Simulation summary

With MACE-MPA-0 (machine-learned potential), we obtain for monoclinic Sr$_{2}$Pb$_{3}$O$_{8}$ (C2/m, no. 12) (remark: without LO-TO splitting) a top optical phonon of 516 cm⁻¹. With PET-OMAD-S (machine-learned potential), we obtain for orthorhombic Na$_{8}$AgAuBr$_{6}$ (Immm, no. 71) (remark: without LO-TO splitting) a top optical phonon of 198 cm⁻¹. With PBEsol, we obtain for orthorhombic ZrRhPdPt (Pmmm, no. 47) (remark: without LO-TO splitting) a top optical phonon of 209 cm⁻¹. Calculations on cubic LiVPtZn (F-43m, no. 216) with PET-OMat-S (machine-learned potential) (remark: without LO-TO splitting) yield a top optical phonon of 422 cm⁻¹. With HSE06+D3(BJ), we obtain for monoclinic C$_{20}$H$_{28}$F$_{2}$O$_{4}$ (P2$_{1}$/c, no. 14) (remark: without LO-TO splitting) a top optical phonon of 3237 cm⁻¹. Calculations on trigonal LiAg$_{2}$TlSe$_{2}$ (P-3m1, no. 164) with GAM (remark: without LO-TO splitting) yield a top optical phonon of 233 cm⁻¹. With r2SCAN+rVV10, we obtain for ordered Mg0.5Cd0.5Cl (C2/m, monoclinic) (remark: without LO-TO splitting) a top optical phonon of 381 cm⁻¹. Calculations on triclinic Ta$_{2}$P$_{2}$SO (P-1, no. 2) with MACE-MPA-0 (machine-learned potential) (remark: without LO-TO splitting) yield a top optical phonon of 513 cm⁻¹. With PET-OMAD-S+D3(BJ) (machine-learned potential), we obtain for triclinic C$_{3}$H$_{6}$N$_{8}$ (P-1, no. 2) (at 2 GPa) (remark: without LO-TO splitting) a top optical phonon of 3341 cm⁻¹. With PBEsol, we obtain for Au2NiSn (P4/mmm) (remark: without LO-TO splitting) a top optical phonon of 181 cm⁻¹. Calculations on RbCoO6Br (P312) with MACE-MPA-0 (machine-learned potential) (remark: without LO-TO splitting) yield a top optical phonon of 581 cm⁻¹. With PET-OMat-S (machine-learned potential), we obtain for tetragonal SrCaMgIn$_{7}$ (P-4m2, no. 115) (remark: without LO-TO splitting) a top optical phonon of 194 cm⁻¹. Calculations on tetragonal CoNi$_{3}$ (P4/nmm, no. 129) with PET-OMat-S (machine-learned potential) (remark: without LO-TO splitting) yield a top optical phonon of 286 cm⁻¹. With LDA, we obtain for rhombohedral HgPbSeTe (R3m, no. 160) (remark: without LO-TO splitting) a top optical phonon of 157 cm⁻¹. With PET-OMat-S (machine-learned potential), we obtain for Co4LiIn3 (P4/mmm) (remark: without LO-TO splitting) a top optical phonon of 470 cm⁻¹. Calculations on orthorhombic Lu$_{4}$AsTe$_{3}$ (Cmmm, no. 65) with PET-OMAD-S (machine-learned potential) (remark: without LO-TO splitting) yield a top optical phonon of 203 cm⁻¹. Calculations on Ca2SeF2 (P-3m1) with PBEsol (remark: without LO-TO splitting) yield a top optical phonon of 312 cm⁻¹. Calculations on orthorhombic Li$_{2}$UO$_{4}$ (Cmmm, no. 65) with PBEsol (remark: without LO-TO splitting) yield a top optical phonon of 706 cm⁻¹. Calculations on triclinic Au$_{5}$LaS$_{4}$ (P-1, no. 2) with PET-MAD-S 1.6 (machine-learned potential) (remark: without LO-TO splitting) yield a top optical phonon of 355 cm⁻¹. Calculations on rhombohedral MgLa$_{2}$SiO$_{6}$ (R-3, no. 148) with SevenNet-0 (machine-learned potential) (remark: without LO-TO splitting) yield a top optical phonon of 742 cm⁻¹. Calculations on tetragonal K$_{2}$PtBr$_{6}$ (P4/mnc, no. 128) with PBEsol (remark: without LO-TO splitting) yield a top optical phonon of 235 cm⁻¹. When K2PtBr6 (cubic, Fm-3m) is measured, the highest zone-centre phonon is 251 cm⁻¹ (powder, infrared and INS). Calculations on tetragonal V$_{7}$Cu (I4/mmm, no. 139) with PBEsol (remark: without LO-TO splitting) yield a top optical phonon of 305 cm⁻¹. With MEAM (force field), we obtain for hexagonal MnFe$_{3}$ (P6$_{3}$/mmc, no. 194) (remark: without LO-TO splitting) a top optical phonon of 249 cm⁻¹. Calculations on tetragonal HfNb$_{2}$Cu (P4/mmm, no. 123) with r²SCAN (remark: without LO-TO splitting) yield a top optical phonon of 202 cm⁻¹.